Computed values

crystal, symmetry, case, functional, remark, result, experimental value
LiV3O6, R3, -, "HSE06, on the structure from r2SCAN+U, of the electrons alone, at long wavelengths", -, birefringence magnitude 0.300; refr. index 2.433, -
MnO2, P-31m, -, r2SCAN+U, without scattering by spins, "lattice thermal conductivity along the a axis at room temperature from the Boltzmann transport equation with r2SCAN+U 37.86 W m⁻¹ K⁻¹; lattice contribution to the thermal conductivity along b at room temperature (Peierls–Boltzmann equation, r2SCAN with a Hubbard U correction) 37.86 W m⁻¹ K⁻¹; c-axis lattice thermal conductivity at room temperature from the Boltzmann transport equation with r2SCAN+U 37.54 W m⁻¹ K⁻¹; r2SCAN+U Boltzmann-transport lattice thermal conductivity κ_l along the highest-κ direction at room temperature 37.86 W m⁻¹ K⁻¹; directionally averaged isotopically pure lattice thermal conductivity κ_lat at room temperature from the Boltzmann transport equation with r²SCAN+U 37.81 W m⁻¹ K⁻¹", "MnO2 (phase not stated): thermal conductivity 7.234 W/(m K) (298 K); MnO2 (α, I4/m): thermal conductivity 0.65 W/(m K) (300 K, n-type, hydrothermally synthesized sample)"
V3Pb2O9, No. 9, "gap: own, wavelength: 589, thickness: 100", "r2SCAN+U with independent particles and r2SCAN+U's gap, where absorption reaches 1 per μm", 0.78 eV above the gap, photon energy at α = 1 × 10⁴ cm⁻¹ 2.30 eV, -
La4GeS3, No. 139, -, anisotropic Eliashberg theory in r2SCAN, -, "anisotropic Migdal–Eliashberg critical temperature T_c (r²SCAN, SOC-corrected where applicable) 0.0 K", -
Cd3CaO4, No. 65, -, r²SCAN, -, r2SCAN Boltzmann-transport lattice thermal conductivity κ_l along the best-conducting direction at room temperature 10.01 W m⁻¹ K⁻¹, -
Cu2NiSiO5, C2/m, "temperature: 300, mass of: Ni, mass: 300.0", "Boltzmann equation in r2SCAN+U, with Ni's mass set to 300", -, "mean fractional linewidth ⟨Γ/ω⟩ at room temperature from the phonon BTE (r2SCAN+U, one element assigned a different mass) 2.49 %; τ_4ph⁻¹/τ_tot⁻¹ of heat-carrying modes (300 K, BTE, r²SCAN+U, modified mass for one element) 9.1 %; κ-weighted median phonon MFP at room temperature with mass substitution on one element (Boltzmann transport, r2SCAN with Hubbard U) 102.7 nm", -
NbZrO4, No. 12, -, HSE, -, calculated minimum direct band gap 1.68 eV, -
CdZn3Se4, P-43m, -, r²SCAN, -, calculated minimum direct band gap 1.57 eV, "CdZn3Se4 (alloy, F-43m): band gap 2.46 eV (film, 15 K, photoluminescence)"
rubidium ditungstate, No. 14, -, r2SCAN+U, -, bulk modulus B_0 57 GPa, -
V3Rh2GaO12, No. 2, -, r2SCAN+U, -, mean atomic volume 12.9 A^3/atom, -
half-Heusler SnPdTi, -, -, r²SCAN, -, "phononic thermal conductivity κ_ph parallel to the crystallographic a axis at room temperature from the BTE at the r2SCAN level 14.55 W m⁻¹ K⁻¹; component of the lattice thermal conductivity tensor along b at room temperature (DFT-r2SCAN, BTE) 14.55 W m⁻¹ K⁻¹; lattice thermal conductivity κ_L in the c direction at room temperature from the phonon BTE with the r2SCAN functional 14.55 W m⁻¹ K⁻¹; phonon MFP at 50% of cumulative κ_L at room temperature from the Boltzmann transport equation with r2SCAN 95.0 nm; κ_L (avg., isotopically pure, 300 K, r2SCAN-BTE) 15.20 W m⁻¹ K⁻¹; four-phonon scattering fraction for heat-carrying modes at room temperature from the Boltzmann transport equation with r2SCAN 4.7 %", -
AlCd2AgTe4, No. 121, -, r2SCAN+rVV10, -, r2SCAN Boltzmann-transport lattice thermal conductivity κ_l along the best-conducting direction at room temperature 2.11 W m⁻¹ K⁻¹, -
CuRhCa, No. 46, -, r²SCAN, -, ΔH_f -0.18 eV per atom, -
TiHf3Ra4O12, No. 123, -, r²SCAN, -, magnetic moment per atom 0.00 μB per atom, -
perovskite BiSrO3, -, "temperature: 300, bands: hse06, carriers: holes, doping: 19", "AMSET without the carriers' screening of phonons (r2SCAN's bands fitted to HSE06's, with spin-orbit coupling)", -, "Seebeck coefficient calculated with AMSET at room temperature and a hole concentration of 10¹⁹ cm⁻³ 373 μV K⁻¹; peak thermoelectric power factor (PF) for holes calculated with AMSET at room temperature 7.5 μW/(cm K²); AMSET best-axis power factor S²σ at optimal hole doping at room temperature 11.1 μW/(cm K²); AMSET peak σS² along the most favorable axis divided by σS² along the least favorable axis at equal p-type doping and 300 K 4.6; figure of merit zT at room temperature and optimal hole doping, using an assumed value of κ_l 0.21", -
AlNi3Ca3, No. 63, -, r²SCAN, -, mean atomic volume 20.1 A^3/atom, -
In3AsP2, Imm2, -, r2SCAN+rVV10, -, magnetic moment per atom 0.00 μB per atom, -
stillwellite-type BaBAsO5, -, -, r²SCAN, -, "highest piezoelectric coupling k² for thickness-longitudinal vibration 0.2 %; maximum longitudinal piezoelectric strain coefficient 1.8 pC/N; piezoelectric coefficient e_33 along the direction of its maximum 0.15 C m⁻²; maximum effective transverse piezoelectric coefficient e31,f 0.27 C m⁻²; maximum piezoelectric voltage constant g_33 23.6 mV m/N; maximum piezoelectric energy-harvesting FOM (e31,f)²/(ε_0ε_r) 0.9 GPa", -
CuGd3O6, No. 2, temperature: 300, r2SCAN+U, without scattering by spins, "r2SCAN+U Boltzmann-transport lattice thermal conductivity κ_l along the highest-κ direction at room temperature 4.08 W m⁻¹ K⁻¹; directionally averaged isotopically pure lattice thermal conductivity κ_lat at room temperature from the Boltzmann transport equation with r²SCAN+U 3.72 W m⁻¹ K⁻¹; lattice thermal conductivity along the a axis at room temperature from the Boltzmann transport equation with r2SCAN+U 4.06 W m⁻¹ K⁻¹; lattice contribution to the thermal conductivity along b at room temperature (Peierls–Boltzmann equation, r2SCAN with a Hubbard U correction) 3.94 W m⁻¹ K⁻¹; c-axis lattice thermal conductivity at room temperature from the Boltzmann transport equation with r2SCAN+U 3.22 W m⁻¹ K⁻¹", -
Zn2Ge3O8, No. 212, -, "r2SCAN with the gap of HSE06, with independent particles", -, largest principal refractive index in the long-wavelength limit 1.85; oscillator energy in the single-oscillator model of refractive index dispersion 11.0 eV, -
orthorhombic κ-gallium sesquioxide, -, -, r²SCAN, -, electronic dielectric constant 3.88; min ω_opt(Γ) 78 cm⁻¹; wavenumber of the highest vibrational mode at the Brillouin zone center with TO–LO splitting 778 cm⁻¹; average polar-mode frequency ⟨ω⟩ 145 cm⁻¹, Ga2O3 (C2/m): electronic permittivity 3.7 (square of refractive index)
BeSiAsP, No. 9, -, HSE, -, magnetic moment per atom 0.00 μB per atom, -
Cu2YGe2(116) surface, No. 139, -, GGA-PBEsol, -, γ_surf 1.30 J m⁻², -
Al2Pd2La(100) surface, No. 129, -, r²SCAN, -, vacuum work function 3.88 eV, -
AlNaPH, No. 156, -, HSE, -, calculated minimum direct band gap 3.86 eV, -
dichromium pentafluoride, No. 15, -, r2SCAN+U+rVV10, -, maximum magnetic moment on an individual atom 3.06 μB; magnetization 0.00 T; energy gain of the FM state over the most stable alternative spin configuration -8 meV per magnetic atom, "ordered moment 2.66 μB (for Cr, 2 K, neutron powder diffraction)"
IrScSb, No. 62, -, r²SCAN, -, mean atomic volume 19.4 A^3/atom, -
TaTmC2, No. 166, -, r²SCAN, -, bulk modulus B_0 232 GPa, -
ScHf5Si4, Amm2, -, r²SCAN, -, ΔH_f -0.81 eV per atom, -
Ir2Zr4N, No. 227, -, r²SCAN, -, ΔH_f -1.20 eV per atom, -
Te2SeO7(110) surface, No. 31, -, r2SCAN+rVV10, -, γ_surf 0.45 J m⁻², -
Ti3O3N2(010) surface, No. 63, -, r²SCAN, -, γ_surf 0.98 J m⁻², -